HSE gives neutral antisite P on the Ga sublattice (site 2 of 2) in orthorhombic Al1 As2 Ga3 P2 (Cmm2) (cell size N_atoms = 32) a calculated max. energy gap near E_F of 0.596 eV and a calculated occupied-unoccupied gap of 0.495 eV.
B3LYP gives wolframite NiWO4 (remark: not the ground state) a calculated max. energy gap near E_F of 3.752 eV, a calculated occupied-unoccupied gap of 3.752 eV and a maximum local spin moment of 1.733 μB. In experiments on it, the optical gap is 3.0 eV (from a Tauc plot that assumes an indirect gap, at room temperature, by optical absorption, on a platelet of compacted powder) and the ordered moment is 2.25 μB (single crystal, for Ni, single-crystal neutron diffraction).
r²SCAN predicts that monoclinic Hg1 Pb2 S5 Sn2 (Cm) has a calculated max. energy gap near E_F of 0.795 eV and a calculated occupied-unoccupied gap of 0.795 eV.
r²SCAN+D3(BJ) predicts that Cd incorporated on the In sublattice in rhombohedral In1 O6 Sc1 Zn3 (R3m) (1 out of 4) has a calculated max. energy gap near E_F of 1.765 eV and a calculated occupied-unoccupied gap of 0.000 eV.
HSE predicts that Cl incorporated on the Br sublattice in rhombohedral Br1 Ca4 I1 N2 (R-3m) (1 out of 4) has a calculated max. energy gap near E_F of 3.406 eV and a calculated occupied-unoccupied gap of 3.406 eV.
HSE12 predicts that Al4PAs3 (Pmn21) has a calculated max. energy gap near E_F of 2.244 eV and a calculated occupied-unoccupied gap of 2.244 eV.
GGA-PBEsol predicts that Ca incorporated on the Ba sublattice (5-fold site) in tetragonal Ba2 F1 O3 Y1 (P4/nmm) (1 out of 8) has a calculated max. energy gap near E_F of 3.290 eV and a calculated occupied-unoccupied gap of 3.290 eV.
HISS predicts that a neutral Se-on-S antisite in Cd3S2Se (Immm) (30-atom cell) has a calculated max. energy gap near E_F of 1.051 eV and a calculated occupied-unoccupied gap of 1.051 eV.
HSE gives Ba incorporated on the K sublattice (18-fold site) in orthorhombic K2 O2 Pd1 (Cmc2_1) (1 out of 12) a calculated max. energy gap near E_F of 1.653 eV, a calculated occupied-unoccupied gap of 0.946 eV, a total spin moment m_s of the cell of 1 μB and a maximum local spin moment of 0.388 μB.
DD-RSH-CAM gives Se incorporated on the S sublattice in orthorhombic Cs1 Cu1 S1 (Cmcm) (1 out of 12) a calculated max. energy gap near E_F of 4.264 eV and a calculated occupied-unoccupied gap of 4.264 eV.
HSE gives In incorporated on the Hg sublattice in monoclinic Cu2 Hg1 S1 Se3 Si1 (Cm) (x_In = 20%) a calculated max. energy gap near E_F of 0.811 eV and a calculated occupied-unoccupied gap of 0.000 eV.
HISS predicts that Ir incorporated on the Ni sublattice in hexagonal Ba1 Ni1 O3 (P6_3mc) (1 out of 6) (remark: doubtful) has a calculated max. energy gap near E_F of 2.766 eV.
GGA-PBEsol predicts that Ag incorporated on the Mg sublattice in pseudobrookite MgTi2O5 (1 out of 6) has a calculated max. energy gap near E_F of 1.431 eV and a calculated occupied-unoccupied gap of 0.398 eV. Experiment gives undoped MgTi2O5 (Cmcm) a band gap of 3.6 eV (298 K).
r²SCAN predicts that Cl incorporated on the O sublattice (site 1 of 2) in rhombohedral Fe1 Mg2 O6 Ta1 (R3) (x_Cl = 16.7%) (remark: not the ground state; doubtful) has a calculated max. energy gap near E_F of 1.571 eV.
DFT-LDA gives monoclinic InVO4 (C2/m) a calculated max. energy gap near E_F of 2.988 eV and a calculated occupied-unoccupied gap of 2.988 eV.
GGA-PBEsol gives Se incorporated on the Cl sublattice (site 2 of 2) in orthorhombic ordered CsCl0.75Br0.25 (Cmmm) (1 out of 12) a calculated max. energy gap near E_F of 3.175 eV and a calculated occupied-unoccupied gap of 0.194 eV.
HISS predicts that Ga substituting for Ge in Sr2GeO4 (P21/c) (1 in 4) (remark: doubtful) has a calculated max. energy gap near E_F of 3.464 eV.
evGW0@PBEsol gives a neutral Se-site vacancy in orthorhombic Ga2 S1 Se2 (Imm2) (cell size N_atoms = 45) a calculated max. energy gap near E_F of 2.510 eV and a calculated occupied-unoccupied gap of 2.510 eV.
HSE gives tetragonal Al3 As2 Cu1 Se2 (P-4m2) a calculated max. energy gap near E_F of 2.068 eV and a calculated occupied-unoccupied gap of 2.068 eV.
r²SCANh gives tetragonal Cd1 In2 O4 (I4_1/amd) a calculated max. energy gap near E_F of 2.364 eV and a calculated occupied-unoccupied gap of 2.364 eV.
HSE gives a neutral Cs-site vacancy in triclinic Cs2 Hg2 Sn1 Te4 (P-1) (cell size N_atoms = 36) a calculated max. energy gap near E_F of 0.588 eV and a calculated occupied-unoccupied gap of 0.000 eV.
HSE gives Zn incorporated on the In sublattice (site 1 of 3) in monoclinic As8 B2 Ga3 In3 (Pm) (1 out of 6) a calculated max. energy gap near E_F of 0.280 eV and a calculated occupied-unoccupied gap of 0.000 eV.
AM05 predicts that a neutral Se vacancy in GeSe2 (I-42d) (30-atom cell) has a calculated max. energy gap near E_F of 1.201 eV and a calculated occupied-unoccupied gap of 1.201 eV. As measured, undoped GeSe2 (amorphous) has an optical gap of 2.2 eV (optical absorption).
HSE gives In2GaP3 (R3) a calculated max. energy gap near E_F of 1.497 eV and a calculated occupied-unoccupied gap of 1.497 eV.